First-principles data

KLaTi$_2$O$_6$ [P4/mmm], (100) biaxial strain, ε = -1.5% by PET-OMat-S (machine-learned potential) => cell volume per atom 12.0 A^3/atom
ordered Mg$_{0.5}$Hg$_{0.5}$Al$_2$O$_4$ [F$\bar{4}$3m] by PBEsol => cell volume per atom 10.2 A^3/atom
Sb2S3 [C2/m] by MACE-MPA-0+D3(BJ) (machine-learned potential) => cell volume per atom 24.4 A^3/atom; vs expt.: Sb2S3 (Pnma): volume = 24.41 Å³/atom (diffraction)
Ni$_5$AuSn$_2$ [Amm2], uniaxial [010] strain of -4.5% by PET-OMat-S (machine-learned potential) => cell volume per atom 13.7 A^3/atom
NbAl [Cmmm] by r2SCAN => cell volume per atom 16.7 A^3/atom
HfZrNbN3 [Imm2] by revPBE => cell volume per atom 11.8 A^3/atom
IrCS$_4$ [P2$_1$/c], uniaxial [100] strain of +0.75% by PBEsol => cell volume per atom 17.7 A^3/atom
ordered CdS$_{0.5}$Te$_{0.5}$ [P$\bar{4}$m2], (110) biaxial strain, ε = +1% by LDA => cell volume per atom 27.9 A^3/atom
Cr2CoGa [Fm-3m] by SevenNet-l3i5 (machine-learned potential) => cell volume per atom 12.4 A^3/atom
Na3SbSeS3 [R3m] by PBE => cell volume per atom 24.8 A^3/atom
Ca2Ge [Fm-3m] by r2SCAN => cell volume per atom 30.9 A^3/atom; vs expt.: Ca2Ge (P63mc): volume = 31.39 Å³/atom (diffraction)
TiVSi$_4$ [Amm2] by PBE => cell volume per atom 13.7 A^3/atom
TaNb$_5$C$_6$ [R32], pressure: 3 GPa by PBE => cell volume per atom 11.5 A^3/atom
MgAl$_2$SnO$_6$ [R32], pressure: 8 GPa by PBEsol => cell volume per atom 9.2 A^3/atom
NbSiC$_2$ [P3m1] by PBEsol => cell volume per atom 12.1 A^3/atom
PdPb2 [I4/mcm], +1% biaxial strain in the (001) plane by r2SCAN => cell volume per atom 23.9 A^3/atom; vs expt.: unstrained PdPb2 (I4/mcm): volume = 22.95 Å³/atom (diffraction)